Within PBE, tetragonal Fe4CoGeC2 in #140 is found to have a magnetic moment of 0.60 μB per atom.

tetragonal Mn2Au3Ni3 in #115 was studied in PBEsol, where its magnetic moment equals 1.17 μB per atom.

In the lab, La2MnCoO6 (P21/c) shows a saturation moment per atom of 0.568 μB (powder, 5 K, vibrating-sample magnetometry at 5 T). cubic La2MnCoO6 was studied in PBEsol, where its magnetic moment equals 0.58 μB per atom.

tetragonal Ce2FeAlO6 in #123 was studied in PBE, where its magnetic moment equals 0.34 μB per atom.

Within rev-vdW-DF2, W2Re2SeTe7 in P3m1 is found to have a magnetic moment of 0.09 μB per atom.

cubic CoGe (cobalt monogermanide) in #221 (in the unit cell of CoFe) was studied in r2SCAN (remark: doubtful), where its magnetic moment equals 0.46 μB per atom.

Within PBEsol, brannerite-type manganese metavanadate in #12 (-2% isotropic strain within the (010) plane) is found to have a magnetic moment of 0.55 μB per atom.

A sheet of GeCrTe3 was studied in PBE, where its magnetic moment equals 0.60 μB per atom.

In the lab, Ni (Fm-3m) shows a saturation moment per atom of 0.6 μB (fcc). fcc nickel was studied in LDA, where its magnetic moment equals 0.63 μB per atom.

hexagonal Mn2OSe in #187 (P = 6 GPa) was studied in PBE (remark: doubtful), where its magnetic moment equals 1.61 μB per atom.

tetragonal MnFePtNi in #99 was studied in PBE, where its magnetic moment equals 1.84 μB per atom.

Within LDA, hexagonal Co4PtGe in #187 is found to have a magnetic moment of 0.89 μB per atom.

Within PBE+U, monoclinic KNa7Ni2O6 in #12 is found to have a magnetic moment of 0.00 μB per atom.

Within PBEsol, tetragonal Hf2MnCo in #139 is found to have a magnetic moment of 0.04 μB per atom.

YBi2FeO6 in R3 was studied in rSCAN, where its magnetic moment equals 0.50 μB per atom.

orthorhombic Ba4RuCoO8 in #65 was studied in PBE+U, where its magnetic moment equals 0.00 μB per atom.

Within PBE, tetragonal Fe2Co3Pt3 in #115 ([001] axis strained uniaxially by +2.4%) is found to have a magnetic moment of 1.51 μB per atom.

Within LDA, monoclinic TiRuO4 in #14 (+2% isotropic strain within the (010) plane) is found to have a magnetic moment of 0.00 μB per atom.

As measured, MnFe2Ge (alloy, P63/mmc) has a saturation moment per atom of 1.275 μB (10 K, SQUID magnetometry up to 5 T). Within PBEsol, cubic MnFe2Ge in #225 is found to have a magnetic moment of 0.75 μB per atom.

orthorhombic Fe5Co2 in #69 (+2.4% biaxial strain in (001), no Poisson relaxation) was studied in PBE, where its magnetic moment equals 2.33 μB per atom.

Mn2Fe3Co3 in Pmm2 was studied in LDA, where its magnetic moment equals 0.14 μB per atom.

Within optB88-vdW, orthorhombic Ti3Mn3InSb in #38 (remark: doubtful) is found to have a magnetic moment of 0.52 μB per atom.

Pb2SnRuO6 in P4/mmm (at 9 GPa) was studied in r2SCAN, where its magnetic moment equals 0.20 μB per atom.

RbLiMnO2 in C2/m was studied in r2SCAN, where its magnetic moment equals 0.00 μB per atom.

In the lab, FeCo2Ga (Fm-3m) shows a saturation moment per atom of 1.292 μB. Within PBEsol, orthorhombic FeCo2Ga in #65 is found to have a magnetic moment of 1.26 μB per atom.

hexagonal LuFe6Ge3Si3 in #187 was studied in PBEsol, where its magnetic moment equals 0.51 μB per atom.

Measurements on unstrained Fe0.5Ni0.5 (alloy, Fm-3m) find a saturation moment per atom of 1.65 μB (magnetisation). Within PBEsol, cubic FeNi in #221 (in the unit cell of FePd) is found to have a magnetic moment of 1.86 μB per atom.

Within LDA, tetragonal Sr2SnRuO6 in #87 is found to have a magnetic moment of 0.20 μB per atom.

Within PBEsol, Ru2Ir5Co5 in P3m1 (-1.5% biaxial strain in the (0001) plane) is found to have a magnetic moment of 0.59 μB per atom.

Within rSCAN, Ba2TiVO6 in P4/mmm is found to have a magnetic moment of 0.10 μB per atom.

Within PBEsol, trigonal HfCrSb2 in #164 (+1% isotropic strain within the (0001) plane) is found to have a magnetic moment of 0.00 μB per atom.

In the lab, unstrained FeBr2 (P-3m1) shows a saturation moment per atom of 1.416 μB (in a saturating field, 4.2 K, magnetization above the metamagnetic transition at 3.15 T). Within rev-vdW-DF2, CdI2-type iron(II) bromide (uniaxial [11-20] strain of +2%, laterally clamped) is found to have a magnetic moment of 1.33 μB per atom.